Computed values

Q: What does r2SCAN meta-GGA give for Ni₂AgIn₂(11-20) surface [No. 156] (thickness t = 4.3 Å) (remark: doubtful)?
A: The DOS within ~0.2 eV of EF is 0.676 states/eV per atom.

Q: What does r2SCAN+D3(BJ) give for a cadmium-on-gallium substitution (4-fold site) in La₂Pd₄Ga₃Si [No. 21] (site fraction 1/9) (remark: doubtful: it includes the strain energy of another functional's geometry)?
A: The substitution energy is 0.9 eV.

Q: What does PET-OMat-S (machine-learned potential) give for Pt2ZnGa2 [P4/mbm]?
A: The heat of formation is -0.5 eV per atom.

Task: estimate the r2SCAN+D3(BJ) result for a chlorine-on-selenium substitution (site 4 of 4) in ordered In₀.₇₅Ga₀.₂₅Te₀.₅Se₀.₅ [No. 156] (site fraction 1/12).
Answer: cell length a 4.130 Å, c-axis length 34.04 Å, average bond length at the dopant site (3 nearest neighbors) 2.709 Å and relative variation of the volume per atom 0.669 %

Task: estimate the r2SCAN+rVV10 result for Sc7NiBr12 [R-3].
Answer: largest atomic spin magnetic moment 0.543 Bohr magnetons

Task: estimate the HSE06 hybrid DFT result for a platinum-on-palladium substitution in pyrite-type palladium dinitride (site fraction 1/16) (remark: doubtful).
Answer: substitution energy 1.2 eV

Task: estimate the optB88-vdW result for a neutral zinc-on-vanadium antisite defect in V₂Ir₃Zn [No. 123] (supercell of 24 atoms).
Answer: DOS within ~0.4 eV of EF 0.743 states/eV per atom

Task: estimate the DFT-LDA result for Cs₂Tl₃Cl₅(100) surface [No. 12] (thickness t = 20.0 Å) (remark: doubtful: it includes the strain energy of another functional's geometry).
Answer: γ_surf 0.2 J/m2

Task: estimate the DFT (PBEsol) result for a neutral boron-on-palladium antisite defect in Ba₂Pd₆BSb [No. 12] (supercell of 30 atoms).
Answer: DOS within ~0.4 eV of EF 0.475 states/eV per atom

Q: What does PET-OMat-S (machine-learned potential) give for GdCu(110) surface [No. 221] (thickness t = 7.3 Å)?
A: The γ_surf is 0.8 J/m2.

Q: What does TASK give for the (10-11) surface of Ac2S2Te [P-3m1] (11.1 Å film) (remark: doubtful)?
A: The computed band gap is 2.3 eV.

Q: What does SevenNet-l3i5 (machine-learned potential) give for a gallium-on-silicon substitution in silicon diphosphate (SiP₂O₇) [No. 14] (site fraction 1/4)?
A: The substitution energy is 3.5 eV.

Task: estimate the DFT (PBEsol) result for stannous sulfide (SnS) [No. 19].
Answer: cell volume per atom 24 A^3/atom
Experiment gives SnS (Pnma) a volume of 24.19 Å³/atom (diffraction).

Q: What does rVV10 give for a tellurium-on-selenium substitution (site 3 of 4) in ordered In₀.₇₅Ga₀.₂₅Se [No. 160] (site fraction 1/16)?
A: The computed energy gap between occupied and unoccupied states is 0.000 eV.

Task: estimate the HSE06 hybrid DFT result for a (010)-oriented film of IrCo (film thickness ca. 8 Å, {0001} surface in the underlying hexagonal setting).
Answer: net spin moment 1.4 Bohr magnetons per atom

Q: What does r2SCAN meta-GGA give for a carbon-on-nitrogen substitution (site 1 of 2) in HfNb₄MoN₆ [No. 146] (site fraction 1/24)?
A: The substitution energy is 1.3 eV.